compound, space group, system, method, remark, result, observed
Hg2PF, "R3m, #160", P = 6 GPa, PBEsol, -, calculated density 10.81 g/cc; nearest-neighbor distance averaged over all atoms 2.470 Å; shortest center-to-vertex distance in the P coordination polyhedron 2.441 Å; largest P–ligand distance in the first coordination shell 2.504 Å; relative volume variation -25.02 %, -
SbSi2TaO8, "I-4m2, #119", -, MACE-MPA-0 (machine-learned potential), -, K0 195 GPa, -
CoZrH2, "Cmmm, #65", -, TPSS, doubtful: it includes the strain energy of another functional's geometry, formation energy per atom -0.29 eV per atom, -
SnSi3O8, "P2/m, #10", +0.75% strain applied along the [001] axis, PBEsol, without LO-TO splitting, maximum zone-center phonon frequency (no LO-TO splitting) 914 cm^-1, -
Hf3S5Se, -, "sheet, +1.5% biaxial strain in its plane", HSE06, -, calculated VBM–CBM gap 2.06 eV, -
Sn2FeNaO6, "C2/c, #15", in the ferromagnetic phase, r2SCAN, -, lattice parameter along the a axis 11.51 Å; lattice parameter b 8.980 Å; unit-cell edge length c 5.778 Å; calculated density 4.946 g/cc; nearest-neighbor distance averaged over all atoms 2.019 Å; β (conventional cell) 112.1 °, -
In4SeS3, "P1, #1", -, PBE+D3(BJ), -, softest optical mode frequency at q = 0 (negative if unstable) 50.40 cm^-1, -
Cs2MoNaF6, Fm-3m, -2.4% biaxial strain in the (111) plane, PBE, -, lattice parameter along the a axis 8.911 Å; calculated density 4.687 g/cc; nearest-neighbor distance averaged over all atoms 2.314 Å; shortest center-to-vertex distance in the Mo coordination polyhedron 2.078 Å; largest Mo–ligand distance in the first coordination shell 2.078 Å; out-of-plane strain normal to (111) 1.808 %, -
NiFeMn, "I4mm, #107", -, MACE-MPA-0 (machine-learned potential), -, arithmetic mean of the Voigt and Reuss shear moduli 75.06 GPa; VRH Young's modulus 184.2 GPa, "NiFeMn (alloy, Fm-3m): shear modulus = 76.1 GPa (293 K)"
AlInSb2, "R3m, #160", -2% strain applied along the [0001] axis, r2SCAN, -, calculated lowest direct band-gap energy E_dir 0.794 eV, -
Al4ZnCdO8, "F-43m, #216", -, MACE-MPA-0 (machine-learned potential), -, formation energy per atom -2.67 eV per atom, -
rhombohedral FeBiO3, "R3c, #161", -, PBEsol, not the ground state, mean density of states in a window of roughly ±0.2 eV centred on EF 0.619 states/eV per atom; spin polarisation in the vicinity of the Fermi level -64.71 %; maximum site-projected spin moment 2.795 μ_B, "ordered moment = 3.9 μB (for Fe, give or take 0.2, including the spin that spreads onto neighbouring oxygen, at 5 K, by inelastic neutron scattering, on a single crystal)"
Mn2BiSbO6, "R3, #146", -, RPBE, doubtful: it includes the strain energy of another functional's geometry, formation energy per atom -1.28 eV per atom, -
TaAlBa2O6, "P4/mmm, #123", -1% (100) biaxial strain, PET-OMat-S (machine-learned potential), -, V/N 13.1 A^3/atom, -
Ir9GdGe2, "I41/amd, #141", -, PBE+U, -, V/N 16.2 A^3/atom, -
Ti2NiS2Se2, "Cm, #8", -, PBEsol, -, lattice parameter along the a axis 12.82 Å; lattice parameter b 3.420 Å; unit-cell edge length c 5.905 Å; calculated density 5.436 g/cc; nearest-neighbor distance averaged over all atoms 2.386 Å; β (conventional cell) 117.3 °, -
AlGaIn2O6, "Cm, #8", -2.4% strain applied along the [100] axis, PBE, -, "energy difference ΔE with respect to the unstrained lattice 2.204 meV atom⁻¹; uniaxial stress (+ tensile, − compressive) -2.281 GPa", -
HfCSi4N8, "Pm, #6", -, GFN1-xTB (tight binding), -, V/N 11.0 A^3/atom, -
B3PAs2, "Imm2, #44", -, WC, doubtful, CBM effective mass 0.30 m0, -
MnFeNi2, Pmmm, -, MEAM (force field), not the ground state, arithmetic mean of the Voigt and Reuss shear moduli 69.28 GPa; VRH Young's modulus 183.4 GPa, -
Au2LiKS2, "Amm2, #38", -0.8% (001) biaxial strain, r2SCAN+D3(BJ)-ATM, -, softest optical mode frequency at q = 0 (negative if unstable) -142.4 cm^-1, -
Ni2IrFe, "Pmm2, #25", -, PBE, -, mean density of states in a window of roughly ±0.2 eV centred on EF 1.184 states/eV per atom; spin polarisation in the vicinity of the Fermi level -2.81 %; maximum site-projected spin moment 2.860 μ_B, -
GeC5Si2, "Cm, #8", "under uniaxial strain of +2% in the [100] direction, other dimensions fixed", HSE06@PBE, -, calculated VBM–CBM gap 2.02 eV, -
Mo3WTe8, "Imm2, #44", -1% (010) biaxial strain, LDA, doubtful, CBM effective mass 0.44 m0, -